Calculated properties

Q: What does HSE06@PBE give for the (010) surface of HfSiO4 (Cmmm) (16.3 Å film)?
A: The calculated minimum direct energy gap is 3.345 eV.

Task: estimate the DFT (r2SCAN) result for the (112̄0) surface plane of CuPt-ordered In₂PAs (R3m) (6.3 Å film).
Answer: calculated minimum direct energy gap 1.127 eV

Task: estimate the DFT (PBE) result for the (112̄0) surface plane of AlInAsSb (R3m) (8.7 Å film).
Answer: calculated minimum direct energy gap 1.048 eV

Task: estimate the hybrid DFT (HSE06) result for silver bismuth sulfide (AgBiS₂) (R3̄m).
Answer: calculated minimum direct energy gap 2.789 eV

Task: estimate the HSEsol result for the (100) surface plane of theta-Al₂O₃ (17.4 Å film).
Answer: calculated minimum direct energy gap 6.163 eV
As measured, bulk Al2O3 (R-3c) has a band gap of 9.0 eV.

Q: What does HSE06@PBE give for a 2D slab of GaIn₅Se₄S₂ (Cm) (1 layer)?
A: The calculated minimum direct energy gap is 2.420 eV.

Q: What does HSE06@PBE give for the (010) surface plane of Ga₂AsN (Cm) (10.7 Å film)?
A: The calculated minimum direct energy gap is 2.194 eV.

Task: estimate the HSE06@PBE result for the (010) surface of CdZnO2 (Pmc21) (18.2 Å film).
Answer: calculated minimum direct energy gap 1.454 eV